HSE06@PBE run on ordered Mg0.375Zn0.625S0.5Se0.5 in Pm, monoclinic finished: calculated widest gap near the Fermi level = 2.938 eV, calculated gap between filled and empty levels = 2.938 eV
PBEsol run on beta-Ga2O3 in C2/m, neutral O interstitial, 30-atom cell finished: calculated widest gap near the Fermi level = 2.009 eV, calculated gap between filled and empty levels = 2.009 eV [observed: undoped Ga2O3 (beta, monoclinic, C2/m): band gap = 4.71 eV (single crystal, optical transmission)]
PBE0@PBE run on ordered Sn0.125Ge0.125Si0.75O2 in C2, monoclinic, point defect V(O)^0 (site 2 of 8), 24-atom cell finished: calculated widest gap near the Fermi level = 5.940 eV, calculated gap between filled and empty levels = 5.940 eV
PBE run on ordered MgS0.5Se0.5 in I-4m2, tetragonal finished: calculated widest gap near the Fermi level = 2.699 eV, calculated gap between filled and empty levels = 2.699 eV
LDA run on SnC7 in P-43m, cubic, point defect Sb(Sn), 1 in 4 (remark: doubtful: the cell isn't fully relaxed) finished: calculated widest gap near the Fermi level = 1.644 eV, calculated gap between filled and empty levels = 0.000 eV
B3LYP run on zinc-blende Si0.5Ge0.5 in F-43m, cubic, point defect Sn(Si), 1 in 16 finished: calculated widest gap near the Fermi level = 1.732 eV, calculated gap between filled and empty levels = 1.732 eV [observed: Si0.5Ge0.5 (alloy, amorphous): optical gap = 1.45 eV (film, hydrogenated a-Si,Ge:H, about 50 at.% Ge, glow discharge, Tauc plot)]
PBEsol0 run on Al3GaO6 in Cm, Ge substituting for Ga, 1 in 4 finished: calculated widest gap near the Fermi level = 3.246 eV, calculated gap between filled and empty levels = 1.716 eV, net spin moment of the cell = 1 μB, largest spin moment on one atom = 0.214 μB [observed: Al3GaO6 (alloy, R-3c): band gap = 7.88 eV (film, XPS energy-loss onset)]
LDA run on GeSnI4, Ag substituting for Sn in a sheet, 16.7% Ag finished: calculated widest gap near the Fermi level = 2.003 eV, calculated gap between filled and empty levels = 0.000 eV
PBE0@PBE run on ordered LiTa0.5Nb0.5O3 in R3, rhombohedral finished: calculated widest gap near the Fermi level = 6.155 eV, calculated gap between filled and empty levels = 6.155 eV
LDA run on ordered Hf0.5Zr0.5NCl, point defect V(Hf)^0 in a sheet, 24-atom cell finished: calculated widest gap near the Fermi level = 1.873 eV, calculated gap between filled and empty levels = 0.094 eV
LDA run on Ga5NP4 in R3m, rhombohedral finished: calculated widest gap near the Fermi level = 0.217 eV, calculated gap between filled and empty levels = 0.000 eV
HSE03 run on B2S2Te in I41md, tetragonal, point defect Ge(B), 1 in 12 (remark: doubtful: the run may have ended in a false, metastable or unconverged electronic or spin state) finished: calculated widest gap near the Fermi level = 1.069 eV, calculated gap between filled and empty levels = 0.000 eV, net spin moment of the cell = 0.260 μB, largest spin moment on one atom = 0.050 μB
PBE run on MgZnSSe in Pmm2 finished: calculated widest gap near the Fermi level = 1.972 eV, calculated gap between filled and empty levels = 1.972 eV
LDA run on HfSSe in P3m1, trigonal, point defect Se(i)^0, under +1.5% of biaxial strain in the (0001) plane, 27-atom cell finished: calculated widest gap near the Fermi level = 0.730 eV, calculated gap between filled and empty levels = 0.730 eV
HSE06 run on W3S5Se, point defect V(W)^0 (next to 5 S and 1 Se) in a sheet, 27-atom cell finished: calculated widest gap near the Fermi level = 0.961 eV, calculated gap between filled and empty levels = 0.535 eV
PBEsol run on GeSi2N4 in Pm, monoclinic, point defect C(N) (site 4 of 8), 1 in 16 finished: calculated widest gap near the Fermi level = 2.530 eV, calculated gap between filled and empty levels = 0.491 eV
PBEsol run on ordered Mg0.75Zn0.25O in R-3m, rhombohedral, point defect V(Zn)^0, 32-atom cell finished: calculated widest gap near the Fermi level = 3.588 eV, calculated gap between filled and empty levels = 0.000 eV
LDA run on InGa4AlN6 in P3m1, trigonal finished: calculated widest gap near the Fermi level = 0.877 eV, calculated gap between filled and empty levels = 0.877 eV
RPBE run on Sr2GaSbO6 in I4/m, tetragonal finished: calculated widest gap near the Fermi level = 1.638 eV, calculated gap between filled and empty levels = 1.638 eV [observed: band gap = 3.83 eV (B-site ordered tetragonal double perovskite, powder, 300 K, diffuse reflectance)]
HSE06 run on Al2B12CN13 in P1, triclinic, middle pair finished: calculated widest gap near the Fermi level = 3.711 eV, calculated gap between filled and empty levels = 0.948 eV
PBEsol0 run on willemite-II Si3N4 in I-43d, C substituting for N, 1 in 16 (remark: doubtful) finished: calculated widest gap near the Fermi level = 3.067 eV [observed: undoped Si3N4 (amorphous): band gap = 5.0 eV (298 K)]
HSE03 run on ordered WS0.5Se0.5Te in P3m1, trigonal finished: calculated widest gap near the Fermi level = 0.984 eV, calculated gap between filled and empty levels = 0.984 eV
PBEsol run on MgZn4O5 in R3m, neutral Zn vacancy (site 2 of 4), 30-atom cell (remark: doubtful: the moment doesn't fit the electron count, so bands are partly filled on this k-mesh) finished: calculated widest gap near the Fermi level = 0.992 eV, calculated gap between filled and empty levels = 0.000 eV [observed: Zn0.8Mg0.2O (alloy, wurtzite, P63mc): optical gap = 3.75 eV (film, 300 K, nominal composition, Mg fraction 0.1725 by EDX, Tauc plot of absorption)]
r2SCAN0 run on cubic CdSe in F-43m, cubic finished: calculated widest gap near the Fermi level = 2.495 eV, calculated gap between filled and empty levels = 2.495 eV [observed: band gap = 1.7 eV (sphalerite, 300 K, direct)]